Calculations on a substitutional fluorine impurity at the oxygen site (F_O) in sinoite (disilicon dinitride oxide) (1 in 6) with PBEsol yield a lattice parameter along the a axis of 9.106 angstrom, a cell parameter along the b axis of 5.535 angstrom, a c-axis lattice parameter of 4.872 angstrom, a mean distance between the dopant and its 2 nearest neighbours of 1.877 angstrom and a relative variation of the volume per atom of 2.326 %. Calculations on As substituting for Si (next to 2 Si, 3 Ti and 4 Zr) in ZrTiSi2 (Pmc21) (1 in 16) with PBEsol yield a lattice parameter along the a axis of 3.709 angstrom, a cell parameter along the b axis of 5.143 angstrom, a c-axis lattice parameter of 6.734 angstrom, a mean distance between the dopant and its 9 nearest neighbours of 2.665 angstrom and a relative variation of the volume per atom of 0.312 %. Calculations on a substitutional silicon impurity at the aluminum site (Si_Al) in 2H-copper aluminum oxide (1 in 8) with PBE yield a lattice parameter along the a axis of 2.861 angstrom, a c-axis lattice parameter of 11.59 angstrom, a mean distance between the dopant and its 6 nearest neighbours of 1.836 angstrom and a relative variation of the volume per atom of 0.085 %. With PBEsol, we obtain for SrZrAs2 (#166) a lattice parameter along the a axis of 3.978 angstrom and a c-axis lattice parameter of 21.08 angstrom. With PBE, we obtain for S substituting for N (site 3 of 4) in α-Si3N4 (P31c) (1 in 16) a lattice parameter along the a axis of 7.869 angstrom, a c-axis lattice parameter of 5.752 angstrom, a mean distance between the dopant and its 3 nearest neighbours of 2.216 angstrom and a relative variation of the volume per atom of 3.380 %. Calculations on ScInN2 (#141) with PBEsol yield a lattice parameter along the a axis of 4.584 angstrom, a c-axis lattice parameter of 9.079 angstrom, a calculated density of 6.538 g/cm³, an average nearest-neighbor distance of 2.231 angstrom and a shortest interatomic distance of 2.211 angstrom. Calculations on RuNbO4 (#65) with PBEsol yield a lattice parameter along the a axis of 6.493 angstrom, a cell parameter along the b axis of 6.594 angstrom, a c-axis lattice parameter of 3.092 angstrom, a calculated density of 6.471 g/cm³, an average nearest-neighbor distance of 1.996 angstrom and an average bond length from Nb to its 6 closest atoms of 2.007 angstrom. Calculations on CdI2-type magnesium bromide (#164) (under -0.5% of biaxial strain in the (0001) plane) with PBE+D3(BJ) yield a lattice parameter along the a axis of 3.795 angstrom and a c-axis lattice parameter of 6.283 angstrom. Experiment gives unstrained MgBr2 (CdI2 type, P-3m1) a = 3.841 Å. Calculations on Bi substituting for Te (site 1 of 2) in In4Te2SeS (P3m1) (under -1% of biaxial strain in the (0001) plane (on the ordered crystal's own axes), 1 in 8) with PBE+D3(BJ) yield a lattice parameter along the a axis of 4.097 angstrom, a c-axis lattice parameter of 17.08 angstrom, a mean distance between the dopant and its 3 nearest neighbours of 2.933 angstrom and a relative variation of the volume per atom of 0.543 %. With PBE, we obtain for SnGeO4 (#71) a lattice parameter along the a axis of 6.607 angstrom, a cell parameter along the b axis of 6.616 angstrom, a c-axis lattice parameter of 12.28 angstrom, a calculated density of 6.321 g/cm³, an average nearest-neighbor distance of 1.950 angstrom and an average bond length from Ge to its 6 closest atoms of 1.951 angstrom. Calculations on a substitutional antimony impurity at the lead site (Sb_Pb) in La2PbS4 (#122) (1 in 4) with PBE yield a lattice parameter along the a axis of 8.848 angstrom, a c-axis lattice parameter of 8.840 angstrom, a mean distance between the dopant and its 8 nearest neighbours of 3.122 angstrom and a relative variation of the volume per atom of 1.046 %. Calculations on HfFeGe (#157) with PBEsol yield a lattice parameter along the a axis of 6.445 angstrom and a c-axis lattice parameter of 3.678 angstrom. Calculations on a substitutional silver impurity at the palladium site (Ag_Pd) in CsCl-type LiPd (1 in 16) with PBEsol yield a lattice parameter along the a axis of 2.947 angstrom, a mean distance between the dopant and its 8 nearest neighbours of 2.596 angstrom and a relative variation of the volume per atom of 0.824 %. Calculations on WSSe (#156) with PBE+D3(BJ) yield a lattice parameter along the a axis of 3.213 angstrom and a c-axis lattice parameter of 24.90 angstrom. Calculations on Zr substituting for Ti (next to 2 Au, 4 Cu and 8 Ti) in Ti2AuCu (P4mm) (12.5% Zr) with PBEsol yield a lattice parameter along the a axis of 3.216 angstrom, a c-axis lattice parameter of 5.995 angstrom, a mean distance between the dopant and its 14 nearest neighbours of 2.937 angstrom and a relative variation of the volume per atom of 2.541 %. With PBE, we obtain for a substitutional platinum impurity at the palladium site (Pt_Pd) in PdPb2 (#140) (1 in 8) a lattice parameter along the a axis of 7.028 angstrom, a c-axis lattice parameter of 5.931 angstrom, a mean distance between the dopant and its 10 nearest neighbours of 3.004 angstrom and a relative variation of the volume per atom of 0.088 %. With r2SCAN, we obtain for Y2Pd2Pb (#127) a lattice parameter along the a axis of 7.786 angstrom, a c-axis lattice parameter of 3.713 angstrom, a calculated density of 8.821 g/cm³, an average nearest-neighbor distance of 2.874 angstrom and a shortest interatomic distance of 2.751 angstrom. Experiment gives it a = 7.726, c = 3.678 Å (diffraction). Calculations on TiMoSi4 (#22) with r2SCAN yield a lattice parameter along the a axis of 4.665 angstrom, a cell parameter along the b axis of 8.261 angstrom, a c-axis lattice parameter of 8.522 angstrom, a calculated density of 5.182 g/cm³, an average nearest-neighbor distance of 2.504 angstrom and an average bond length from Mo to its 10 closest atoms of 2.658 angstrom. With PBE, we obtain for a substitutional chromium impurity at the tungsten site (Cr_W) in W2MoSi6 (#69) (1 in 6) a lattice parameter along the a axis of 4.542 angstrom, a cell parameter along the b axis of 7.838 angstrom, a c-axis lattice parameter of 13.63 angstrom, a mean distance between the dopant and its 10 nearest neighbours of 2.584 angstrom and a relative variation of the volume per atom of -1.214 %. With PBEsol, we obtain for a sheet of InSb3Se3Te3 a lattice parameter along the a axis of 4.123 angstrom, a cell parameter along the b axis of 7.081 angstrom and a z_max − z_min of the atomic positions of 7.245 angstrom. With PBEsol, we obtain for cesium hafnium chloride (#225) a lattice parameter along the a axis of 10.30 angstrom, a calculated density of 3.991 g/cm³, an average nearest-neighbor distance of 2.713 angstrom and a shortest interatomic distance of 2.446 angstrom. In experiments on it, a = 10.421 Å (300 K, powder X-ray diffraction) and the density is 3.9 g/cm³ (single crystal). Calculations on SnSi7C8 (Cm) with r2SCAN yield a lattice parameter along the a axis of 21.28 angstrom, a cell parameter along the b axis of 3.136 angstrom, a c-axis lattice parameter of 5.441 angstrom and an angle between the a and c axes of the conventional cell of 104.8 °. Calculations on a sheet of In3Ga3Se4Te2 with r2SCAN yield a lattice parameter along the a axis of 4.002 angstrom, a cell parameter along the b axis of 20.74 angstrom, an average nearest-neighbor distance of 2.547 angstrom, a z_max − z_min of the atomic positions of 5.527 angstrom and an average bond length from Ga to its 4 closest atoms of 2.548 angstrom. With PBE, we obtain for N substituting for C (site 2 of 7) in SnSi6C7 (R3m) (4.76% N) a lattice parameter along the a axis of 3.163 angstrom, a c-axis lattice parameter of 54.47 angstrom, a mean distance between the dopant and its 4 nearest neighbours of 1.941 angstrom and a relative variation of the volume per atom of -0.442 %.